DFT results

## MnMoPtNi (space group Pmmm), on the lattice of VMoPtNi
DFT (PBEsol) results
remark: doubtful
density of states within about 0.2 eV of the Fermi level: 0.806 states/eV per atom
mean Fermi velocity: 2.643 10⁵ m/s
spin polarisation near the Fermi level: -25.64 %
largest spin moment on one atom: 2.153 μB

## Mo4NiGaS8 (space group F-43m)
MACE-MPA-0 (machine-learned potential) results
lowest optical phonon at the zone centre (negative if imaginary): 98.58 cm⁻¹

## AuGaS2 (space group I-42d), on the lattice of AgGaS2
HSE06 hybrid DFT results
electron effective mass: 0.12 electron masses

## SrTeWO6 (space group P3), on the lattice of BaTeWO6
MS2 results
remark: doubtful
hole mass (harmonic mean over directions): 5.294 m_e

## Ga2AlAs3 (space group I-4m2), +1.2% biaxial strain in the (001) plane
GFN1-xTB (tight binding) results
volume: 23.5 Å³ per atom

## CrRh3 (space group Pm-3m)
mBEEF results
remark: doubtful
volume: 13.3 Å³ per atom

## ordered SrIn0.75Al0.25 (space group Pmm2), +2.4% shear strain between [100] and [001]
r2SCAN meta-GGA results
density of states within about 0.2 eV of the Fermi level: 0.524 states/eV per atom
energy relative to the unstrained cell: 0.747 meV/atom
shear stress: 0.300 GPa

## Sc3HfN4 (space group Cmmm), -2% uniaxial strain along [001]
r2SCAN meta-GGA results
longest distance from N to its first shell of neighbours: 2.292 Å
mean transverse strain: 0.389 %

## CsY5S8 (space group C2/m), -3.6% biaxial strain in the (001) plane
DFT (PBEsol) results
energy relative to the unstrained cell: 22.73 meV/atom
mean in-plane stress, positive in tension: -3.920 GPa

## CdTiO3 (space group Pnma), +1.6% uniaxial strain along [001], other dimensions held
evGW0@r²SCAN results
theoretical smallest direct gap: 3.795 eV
median energy of the optical transitions: 6.973 eV
measured: unstrained CdTiO3 (Pnma): band gap = 2.8 eV (powder, diffuse reflectance)

## Zn3GeS4 (space group Pmm2)
SevenNet-l3i5 (machine-learned potential) results
remark: without LO-TO splitting
highest zone-center phonon: 292 cm⁻¹

## Hg3Zn3S2Se4 (space group P3m1)
HSE06 hybrid DFT results
volume: 25.1 Å³ per atom

## Cu7Pb (space group Fm-3m)
r2SCAN meta-GGA results
density of states within about 0.2 eV of the Fermi level: 0.281 states/eV per atom
shear modulus (Hill average): 36.28 GPa
Young's modulus (Hill average): 99.48 GPa
elastic constant C11: 151.9 GPa
elastic constant C12: 116.5 GPa
elastic constant C44: 58.37 GPa

## Y2Al3Si2 (space group C2/m)
DFT (PBEsol) results
formation energy: -0.61 eV per atom

## ordered In0.2Al0.8P0.8Sb0.2 (space group R3m)
M06-HF results
theoretical smallest direct gap: 5.657 eV

## V2TiS4Se2 (space group P3m1), on the lattice of V2CrS4Se2
rev-vdW-DF2 results
magnetic moment: 0.17 μB per atom